Within EAM (force field), CoCuAu8 (Cmmm) (remark: not the ground state) is found to have a bulk modulus B0 of 162 GPa.

TiSi2O6 (P-31m) was studied in LAK, where its theoretical VBM–CBM gap equals 2.65 eV.

Within WC, Al4AsP3 (P3m1) is found to have an electron effective mass m* of 0.33 m₀.

Ag2RbKCs2Sb2 (Pm) was studied in vdW-DF3-opt2, where its ΔH_mix relative to CsRbAgSb (Ama2) and CsKAgSb (Ama2) equals -0.355 meV atom⁻¹.

Sr2CN2O (R-3m) was studied in MACE-MPA-0 (machine-learned potential) (remark: without LO-TO splitting), where its maximum zone-center phonon frequency (no LO-TO splitting) equals 2108 1/cm.

Within HSEsol, ZrPdNiGe (F-43m) is found to have a theoretical VBM–CBM gap of 0.00 eV.

Within r²SCAN, wurtzite indium phosphide is found to have a bulk modulus B0 of 67 GPa. Experimentally, InP (zincblende, F-43m) has a bulk modulus of 71.1 GPa (300 K, derived from measured elastic constants, ultrasonic wave velocity).

Within PBEsol, dititanium nitride (P63/mmc) is found to have an enthalpy of formation of -1.01 eV atom⁻¹. In the lab, Ti2N (P42/mnm) shows a formation enthalpy of -397.4 kJ/mol (handbook value quoted as experimental).

Within MACE-MPA-0 (machine-learned potential), GaPdY2 (Amm2) is found to have a volume of 23.3 A^3/atom.

Within optB86b-vdW, CaGeTe2 (Pm) is found to have a volume of 30.2 A^3/atom.

Within LDA, In2B4As3Bi3 (P3m1) (on the lattice of In2B4As3Sb3) is found to have a density of states within about 0.4 eV of the Fermi energy of 0.117 states/eV per atom.

Hf2PdH2 (I4/mmm) was studied in HSE06, where its density of states within about 0.2 eV of the Fermi energy equals 0.461 states/eV per atom.

Ti3S4Se2 (P3m1) (on the lattice of Hf3S4Se2) was studied in GW (G0W0@HSE06), where its theoretical VBM–CBM gap equals 1.09 eV.

α-PtTi (+3% uniaxial strain along [001]) was studied in PBEsol (remark: without LO-TO splitting), where its maximum zone-center phonon frequency (no LO-TO splitting) equals 259 1/cm.

ZrAl (P4/nmm) (on the lattice of MgZr) was studied in SCAN+rVV10, where its theoretical VBM–CBM gap equals 0.00 eV. When unstrained ZrAl (Cmcm) is measured, the band gap is 0 eV (metallic, no gap).

HgBeS2 (I-42d) was studied in PBEsol, where its elastic stiffness c13 equals 61.20 GPa, its elastic stiffness c33 equals 96.16 GPa, its elastic stiffness c44 equals 43.24 GPa, its ν (Hill average) equals 0.307, its longitudinal wave velocity of the polycrystalline aggregate equals 4.503 km/s and its shear sound speed (polycrystalline) equals 2.376 km/s.

Ag2Te2Se (C2/m) was studied in HSE06, where its density of states within about 0.2 eV of the Fermi energy equals 0.359 states/eV per atom, its isotropic shear modulus μ (Hill approximation) equals 6.40 GPa, its Young's modulus E in the Hill approximation equals 18.45 GPa, its ν (Hill average) equals 0.443, its longitudinal wave velocity of the polycrystalline aggregate equals 2.992 km/s and its shear sound speed (polycrystalline) equals 0.959 km/s.

Within BEEF-vdW, BiIn2LaTe4 (P2/m) (+1.2% biaxial strain in the (001) plane) is found to have a volume of 38.3 A^3/atom.

Within PBEsol+DMFT, calcium titanate (R-3) is found to have a largest long-lived d-shell local moment in the paramagnetic state of 0.000 Bohr magnetons and a max. instantaneous d moment of 1.163 Bohr magnetons.

TaLi7O6 (R3) (+2.4% biaxial strain in the (0001) plane) was studied in PBEsol, where its lowest ω_opt(Γ) (< 0 if imaginary) equals 162.3 1/cm, its ε∞ (isotropic average) equals 3.471, its mean long-wavelength refractive index equals 1.863 and its double refraction (ne − no) equals 0.019.

Within SevenNet-0 (machine-learned potential), AlPt2Nb (P4/mmm) is found to have an elastic stiffness c11 of 198.0 GPa, an elastic stiffness c12 of 233.2 GPa, an elastic stiffness c13 of 167.1 GPa, an elastic stiffness c33 of 221.0 GPa and an elastic stiffness c44 of 62.00 GPa.

Fe2YGeSi (I4mm) (-0.75% biaxial strain in the (001) plane) was studied in PBEsol, where its theoretical VBM–CBM gap equals 0.00 eV.

chalcopyrite copper indium diselenide (I-42d) (+2.4% biaxial strain in the (110) plane, other dimensions held) was studied in r²SCAN, where its theoretical VBM–CBM gap equals 0.00 eV. When unstrained CuInSe2 (chalcopyrite, I-42d) is measured, the band gap is 1.04 eV (single crystal, 300 K, spectroscopic ellipsometry).

SnZn2Sc3 (P4/mmm) was studied in r²SCAN, where its electrical resistivity at 300 K equals 33.2 uOhm cm.

AlRu3Ti4 (Pmmm) was studied in r²SCAN, where its theoretical density equals 7.351 g/cm3, its average distance from each atom to its closest neighbor equals 2.640 angstrom, its length of lattice vector a equals 3.110 angstrom, its b-axis length equals 4.359 angstrom, its lattice parameter c equals 8.695 angstrom and its mean bond length between the Al site and its 8 nearest neighbours equals 2.707 angstrom.

Within PBEsol, Nb2WC3 (Amm2) (on the lattice of WMo2C3) is found to have a λe-ph of 0.693 and an electron mean free path at 300 K of 3.570 nm.

WSiC2 (P63mc) was studied in AM05, where its density of states within about 0.2 eV of the Fermi energy equals 0.354 states/eV per atom.

Within PBEsol, YCuW2O8 (P-1) is found to have an enthalpy of formation of -2.30 eV atom⁻¹.

Within rVV10, VCaBr5Cl (P1) is found to have an isotropic shear modulus μ (Hill approximation) of 5.58 GPa, a Young's modulus E in the Hill approximation of 14.78 GPa, a maximum spin magnetic moment on a single atom of 1.028 Bohr magnetons and a ν (Hill average) of 0.325.

Within LDA, Co5Al (Cmmm) is found to have a magnetic moment of 1.06 μ_B/atom.

Sr3MgO (Pm-3m) was studied in MS0, where its volume equals 30.4 A^3/atom.

SrCAs2 (R-3m) was studied in PET-OMAD-S (machine-learned potential), where its enthalpy of formation equals 0.28 eV atom⁻¹.